Computed values

trigonal Cd2Ga2O5 [P-3m1], 6 GPa | PBE0@PBE | calculated band gap 2.71 eV
hexagonal WSSe [P-6m2] | GW (G₀W₀@PBE) | calculated band gap 1.20 eV [experiment: WSSe (P3m1): optical gap = 1.89 eV (film, 1 layer, 4 K, reflectance contrast and photoluminescence)]
bismuth chloride, free-standing 2D crystal | HSE06 | calculated band gap 4.32 eV
thortveitite-type cadmium pyroarsenate | GW (G₀W₀@PBEsol) | calculated band gap 3.53 eV
orthorhombic Ba3ZrTi2O9 [Cmm2] | PBE | calculated band gap 2.18 eV
cubic ordered Al0.25Ga0.75P [P-43m], +1.2% isotropic strain within the (001) plane | GW (G₀W₀@PBEsol) | calculated band gap 1.85 eV
Mg4CdSnO6 [P-3m1] | HSE06@PBE | calculated band gap 1.26 eV
monoclinic ordered Hf0.5Ti0.5WN2O2 [Cm] | PBE | calculated band gap 1.12 eV